Simulation summary

1. half-Heusler ScPdSb (F-43m): PBEsol (remark: without LO-TO splitting) top zone-centre optical mode 219 1/cm
2. MgMoN2 (P63/mmc), +2% biaxial strain in the (0001) plane, other dimensions held: PBE total energy per atom referenced to zero strain 15.81 meV atom⁻¹, average in-plane stress (tensile positive) 12.16 GPa
3. NbRu2Ti (Fm-3m): PET-OMAD-S (machine-learned potential) volume per atom 14.8 A^3/atom
4. HfSiC2 (P3m1): PBE volume per atom 13.4 A^3/atom
5. fluorite-type platinum dialuminide (Fm-3m): PET-OMAD-S (machine-learned potential) (remark: without LO-TO splitting) top zone-centre optical mode 295 1/cm
6. CdZnS2 (P63mc): HSE06@PBE calculated band gap E_g 2.43 eV
7. α-quartz SiO2 (P3121): PET-OMAD-S (machine-learned potential) C44 52.54 GPa, polycrystalline Poisson's ratio ν (Hill average) 0.072, longitudinal wave velocity of the polycrystalline aggregate 5.798 km s⁻¹, transverse wave speed c_T in a polycrystalline solid 3.936 km s⁻¹, Debye temperature Θ_D from the average sound velocity 545.1 K [experimental value: C44 = 58.65 GPa (quartz, single crystal), Poisson's ratio = 0.077 (quartz, single crystal, isotropic average), longitudinal speed of sound = 6.05 km/s (α-quartz, 298 K), transverse speed of sound = 4.09 km/s (295 K, Voigt-Reuss-Hill average of measured elastic constants), Debye temperature = 570 K (α-quartz, 298 K, from elastic constants)]
8. AlBP2 (R3m), -1% biaxial strain in the (11-20) plane: PBEsol volume per atom 15.6 A^3/atom
9. niobium metal: PBEsol a 3.270 angstrom, calculated density 8.823 g/cm^3, average nearest-neighbor distance 2.832 angstrom, average distance between Nb and its 8 nearest neighbours 2.832 angstrom [experimental value: a = 3.301 Å (bcc, 298 K), density = 8.57 g/cm³ (at STP)]
10. Li2MgTl (Fm-3m): PBEsol electronic DOS in a window of about ±0.2 eV centered on the Fermi energy 0.307 states/eV per atom, ⟨v_F⟩ 10.04 10⁵ m/s, Hill shear modulus 19.91 GPa, Young's modulus (Voigt–Reuss–Hill average) 49.04 GPa, C11 39.59 GPa, C12 25.90 GPa
11. silicon carbide (P3m1), (0001) plane strained biaxially by +1.5%, remaining dimensions unchanged: PBE0@PBE calculated band gap E_g 2.22 eV [experimental value: unstrained SiC (phase not stated): band gap = 2.3 eV (298 K, one of two polymorphs)]
12. Ge3C (P-4m2): GFN1-xTB (tight binding) volume per atom 18.3 A^3/atom